| compound | space group | theory | remark | volume [Å³ per atom] | experiment |
|---|---|---|---|---|---|
| Ta3Mo4 | I4/mmm | DFT (PBEsol) | - | 16.1 | - |
| Co3Pt3Ni | R3m | r2SCAN meta-GGA | - | 13.1 | - |
| LiO2 | Pa-3 | r²SCAN+D4 | - | 9.0 | LiO2 (Fm-3m): volume 8.59 Å³/atom (diffraction) |
| rhombohedral Pd3AuSn2Sb6 | R-3 | r2SCAN meta-GGA | - | 23.7 | - |
| RhPd5 | P4/mmm | DFT (PBEsol) | - | 14.4 | - |
| orthorhombic Cu3AsTe4 | Pmn2_1 | DFT (PBEsol) | - | 25.8 | - |
| monoclinic PbCdOCl2 | P2_1/c | HSE06 hybrid DFT | - | 23.6 | - |
| tetragonal BaMnIrAs2 | I-4m2 | DFT (PBEsol) | not the ground state | 20.4 | - |
| orthorhombic ordered Mg0.75Cd0.25HfBi | Amm2 | r2SCAN meta-GGA | - | 24.3 | - |
| RhPd2In6 | P-3m1 | r2SCAN meta-GGA | - | 21.5 | - |
| monoclinic HgZn2STeSe | Cm | DFT (PBEsol) | - | 25.1 | - |
| monoclinic Co5Rh2Ni | Cm | r2SCAN meta-GGA | - | 11.7 | - |
| monoclinic Y3Sc2GaSe6 | Cm | AM05 | - | 22.2 | - |
| cubic ordered Rb0.5K0.5CuH2 | F-43m | MACE-MPA-0 (machine-learned potential) | - | 14.8 | - |
| rhombohedral ordered Cs0.25K0.75HfTe2 | R3m | HISS | - | 31.8 | - |
| triclinic ordered In0.75Al0.25Se0.75S0.25 | P1 | HSE06+D3 | - | 28.0 | - |
| hexagonal RuRh3 | P6_3/mmc | r2SCAN meta-GGA | - | 13.7 | - |
| tetragonal MoGaO4 | I4_1/a | DFT (PBEsol) | - | 9.6 | - |
| hexagonal Hf6PdRhCo2Cu2Al6 | P-6 | DFT (PBEsol) | - | 15.8 | - |
| tetragonal Nb3B2 | P4/mbm | DFT (PBEsol) | - | 12.4 | - |
| monoclinic SrCuBiS3 | P2_1/m | r2SCAN meta-GGA | - | 23.7 | - |
| orthorhombic RuPdGeSi | Pmn2_1 | SevenNet-l3i5 (machine-learned potential) | - | 15.1 | - |
| RuAg2SOF4 | Cm | r²SCAN+rVV10 | - | 14.2 | - |
| tetragonal TiVS4 | I4_1md | DFT-LDA | - | 17.3 | - |
| orthorhombic MoW2Ge3Si3 | Amm2 | r2SCAN meta-GGA | - | 14.2 | - |
| monoclinic ordered Mg0.25Zn0.75Se0.25S0.25Te0.5 | C2 | HSE06 hybrid DFT | - | 25.9 | - |
| rhombohedral LaInSe2 | R-3m | r2SCAN meta-GGA | - | 31.9 | - |
| monoclinic PdRh2PtAg2 | C2/m | BEEF-vdW | - | 16.1 | - |
| MgTi2Ga2 | P4/mbm | PET-MAD-S 1.6 (machine-learned potential) | - | 16.9 | - |
| orthorhombic Zr4C2NO | Cmmm | SevenNet-0 (machine-learned potential) | - | 12.8 | - |
| monoclinic ordered YPTe0.25Se0.75 | Cm | DFT (PBEsol) | - | 21.1 | - |
| monoclinic In6N2AsPSb2 | Cm | PET-OMAD-S (machine-learned potential) | - | 24.9 | - |